Simulation summary

ZrGe2SiO8 (P1) | PBEsol | energy of formation -2.33 eV per atom
ordered CdSe0.75Te0.25 (Pmm2), constrained to the Hg4Se3Te lattice | Stillinger-Weber (force field) | bulk modulus 49 GPa
SrSnO3 (Imma), -0.75% (001) biaxial strain | rigid-ion Morse (force field) | volume 13.2 Å³ per atom [experiment: unstrained SrSnO3 (Pnma): volume = 13.13 Å³/atom (diffraction)]
pyrite-type CdS2, uniaxial ε_[111] = +3%, ε⊥ = 0 | PET-OMat-S (machine-learned potential) | energy relative to the unstrained cell 5.107 meV/atom | uniaxial stress, positive in tension 2.440 GPa
Pt2Si (I4/mmm) | PET-MAD-S 1.6 (machine-learned potential) (remark: doubtful; without LO-TO splitting) | top optical phonon 322 cm⁻¹
Si8CGe7 (C2) | r2SCAN | energy of formation 0.08 eV per atom
FeCoB2 (P21/m) | PBE | net moment 0.27 μB per atom
GaSb, under 3 GPa pressure | LDA | hole mass (harmonic mean over directions) 0.060 m_e [experiment: GaSb (F-43m) at ambient pressure: hole mass = 0.06 m_e (smallest effective mass)]
TiCu3O4 (P2/m), at 4.5 GPa | LDA+U | largest spin moment on one atom 0.686 μB
ordered PbZr0.5Ti0.5O3 (P4/mmm) | PBE (remark: doubtful: it includes the strain energy of another functional's geometry) | energy of formation -2.36 eV per atom
ordered SnS1.5Se0.5 (P21/m) | HSEsol | computed band gap 1.48 eV
LaYTi2O6 (P-3m1) | MACE-MPA-0 (machine-learned potential) | volume 13.6 Å³ per atom
ZnSnO2 (I4mm) | PBEsol | volume 15.9 Å³ per atom
HfMoO5 (Pm), -1.5% (001) biaxial strain | PBEsol | longest distance from O to its first shell of neighbours 2.121 Å | strain normal to the (001) plane 0.833 %
CoNi2SO6 (R3) | AM05+U | largest spin moment on one atom 2.743 μB
Na2CO3 (C2/m), +0.75% biaxial strain in the (001) plane | PBE0@PBE | computed band gap 6.44 eV
LaOBiS2 (P4/nmm), uniaxial ε_[110] = +1.5%, ε⊥ = 0 | PBE+D3(BJ) | mean distance to the nearest neighbour 2.524 Å | shortest distance from S to its first shell of neighbours 2.503 Å | longest distance from S to its first shell of neighbours 2.901 Å
LuYAl2O6 (P4/mmm) | MACE-MPA-0 (machine-learned potential) | lowest optical phonon at the zone centre (negative if imaginary) -94.54 cm⁻¹
polar orthorhombic HfO2 (Pca21), +1% (001) biaxial strain | SevenNet-0 (machine-learned potential) | volume 11.4 Å³ per atom [experiment: unstrained HfO2 (P21/c): volume = 11.53 Å³/atom (diffraction)]
TaWN2 (Imm2) | PET-MAD-S 1.6 (machine-learned potential) | volume 10.4 Å³ per atom
ordered Sc0.75Al0.25N (Pm), -1% (010) biaxial strain | PBE | lattice constant a 4.479 Å | lattice constant b 3.621 Å | lattice constant c 6.259 Å | density 3.564 g/cm³ | mean distance to the nearest neighbour 2.045 Å | shortest distance from Sc to its first shell of neighbours 2.055 Å
ordered NaAgSe0.5Te0.25S0.25 (I4mm), uniaxially strained by -0.8% along [100] | MACE-MPA-0 (machine-learned potential) | volume 22.7 Å³ per atom
NaCu2 (P6/mmm) | PBE | volume 15.5 Å³ per atom
SrMg (Pm-3m), at 4 GPa | PBEsol | density of states within about 0.2 eV of the Fermi level 0.755 states/eV per atom | mean Fermi velocity 4.810 10⁵ m/s